Computed values

monoclinic NbTi2Mo2S10 (Cm, monoclinic), 2D form, layer count 1 / rVV10 / DOS within ~0.2 eV of E_F 0.575 states/eV per atom
tetragonal Sc5Bi4Se(001) (I4/mmm, tetragonal), 14.6 Å thick / HISS (remark: doubtful: it includes the strain energy of another functional's geometry) / surface energy σ 0.5 J m⁻²
LaYO3 (P-6m2), N substituting for O, 1 in 18 / DFT-r2SCAN / substitution energy 5.4 eV
Cs2NaFeCl6 (I4/mmm) / DD-r2SCANH / calculated largest E_g near the Fermi energy 4.602 eV / calculated energy separation between the highest filled and lowest empty states 4.602 eV / largest atomic spin magnetic moment 4.288 μB [observed: Cs2NaFeCl6 (Fm-3m): ordered moment 3.4 μB (for Fe, 1.5 K, neutron powder diffraction); Cs2NaFeCl6 (cubic ordered double perovskite, Fm-3m): band gap 2.48 eV (single crystal, 90 K, optical absorption)]
orthorhombic Ti3MoCo2Si3 (Amm2, orthorhombic), Nb_{Ti} (site 2 of 2), on 1 of 12 sublattice sites / DFT-HSE06 / DOS within ~0.4 eV of E_F 0.356 states/eV per atom
triclinic Sn2HgBi2(100) (P-1, triclinic), 13.2 Å thick / DFT-HSE06 / DOS within ~0.2 eV of E_F 0.397 states/eV per atom
tetragonal LaGa2Al2 (I4/mmm, tetragonal), Lu_{La}, on 1 of 9 sublattice sites / r2SCAN+SOC / substitution energy 1.3 eV
SnGe7Se8 (Pm), neutral Se vacancy (site 8 of 8), 32-atom cell, from the pure elements / r2SCAN+rVV10 / defect formation energy 2.5 eV
Ni3GeSi (P-6m2), (11-20) surface, 9.5 Å film / DFT-PBEsol / DOS within ~0.2 eV of E_F 0.591 states/eV per atom
orthorhombic TaRh(100) (Pmma, orthorhombic), 6.8 Å thick / DFT-HSE06 / DOS within ~0.2 eV of E_F 0.953 states/eV per atom
monoclinic ordered CdSe0.75Te0.25 (Pm, monoclinic), H_{i}^{×}, 32-atom simulation cell / rev-vdW-DF2 / calculated largest E_g near the Fermi energy 0.277 eV / calculated energy separation between the highest filled and lowest empty states 0.000 eV
tetragonal K5CoSeO2 (P4/mmm, tetragonal) / DFT-PBEsol / calculated energy separation between the highest filled and lowest empty states 0.596 eV
chalcopyrite lithium aluminum ditelluride(110), 15.7 Å thick / DFT-HSE06 / mean nearest-neighbour (NN) spacing 2.623 Å / geometric slab thickness excluding atomic radii 14.28 Å / minimum atomic pair distance r_min 2.466 Å
monoclinic CdC4N2H4Cl2 (C2/m, monoclinic) / DFT (LDA) / calculated VBM–CBM gap 2.3 eV
CsRbOsO4 (I-4), (100) surface, 16.6 Å film / DFT-HSE06 / ionization potential (IP) 5.0 eV
orthorhombic Mg2Y3Au3Zn(010) (Amm2, orthorhombic), 19.5 Å thick / optB88-vdW / electron work function 2.9 eV
rhombohedral AgCrTe2 (R-3m, rhombohedral) / DFT-r2SCAN / E_form -0.3 eV/atom
hexagonal MgLa3Bi5 (P6_3/mcm, hexagonal), Pb_{Bi} (8-fold site), on 1 of 20 sublattice sites / DFT (LDA) (remark: doubtful: it includes the strain energy of another functional's geometry) / substitution energy 0.5 eV
CsCl-type LaTl(110), 8.3 Å thick / DFT-PBEsol / electron work function 3.3 eV
Ir4Rh5 (I4/mmm), neutral Rh-on-Ir antisite, 27-atom cell, Rh-rich / r2SCAN+D3(BJ)-ATM / defect formation energy 0.0 eV
monoclinic Al4GaP2As3 (Cm, monoclinic) / mBEEF (remark: doubtful) / average electron effective mass 0.35 mₑ
tetragonal Ni2AgCu3 (P4/mmm, tetragonal) / DFT-HSE06 / calculated VBM–CBM gap 0.0 eV
trigonal In2AlN2As (P3m1, trigonal), V_{In}^{×} (4-fold site), 24-atom simulation cell / DFT-r2SCAN / average outward movement of the atoms coordinating the defect site 0.183 Å / maximum change in position of a host atom 0.210 Å
monoclinic ordered GaSe0.25S0.75 (C2/m, monoclinic), 2D form, layer count 1 / r2SCAN+D3(BJ)-ATM / cleaving energy 0.2 J m⁻²
orthorhombic molybdenum monoboride(100), 9.4 Å thick / vdW-DF3-opt2 (remark: doubtful: it includes the strain energy of another functional's geometry) / surface energy σ 4.1 J m⁻²
monoclinic La2AgGa10 (C2/m, monoclinic) / DFT-PBEsol (remark: doubtful: it relaxed to a cell whose proportions differ from the given one's by over 8%) / DOS within ~0.4 eV of E_F 0.302 states/eV per atom
tetragonal Rh14CuAl (P4/mmm, tetragonal), Cu_{Rh}^{×} (site 2 of 5), 32-atom simulation cell / DFT (LDA) / DOS within ~0.4 eV of E_F 1.335 states/eV per atom
Sc2S3 (C2/c), (010) surface, 16.3 Å film / DFT-PBEsol / calculated VBM–CBM gap 1.1 eV [observed: bulk Sc2S3 (Fddd): band gap 2.78 eV]
orthorhombic K2V2H3FCl4 (Fmmm, orthorhombic) / DFT-PBEsol / DOS within ~0.4 eV of E_F 0.480 states/eV per atom / spin polarisation in the vicinity of the Fermi level 100 % / largest atomic spin magnetic moment 1.361 μB / energy relative to the composition-weighted average of KVF2Cl2 and KVH2Cl2 in their P4/mmm forms 3.795 meV/atom
orthorhombic TiAl5 (Cmmm, orthorhombic), H_{i}^{×}, 36-atom supercell, Al-rich conditions / DFT-r2SCAN / defect formation energy 0.5 eV
B11 TiAg (P4/nmm, tetragonal), Mn_{Ti}, on 1 of 16 sublattice sites / DFT-HSE06 (remark: doubtful: the cells may be in different spin or electronic states, so their differences needn't come from the stated change) / DOS within ~0.4 eV of E_F 0.342 states/eV per atom
tetragonal ordered Sr0.5Ca0.5O(110) (P4/mmm, tetragonal), 12.4 Å thick / r2SCAN+D3(BJ)-ATM / ionization potential (IP) 3.8 eV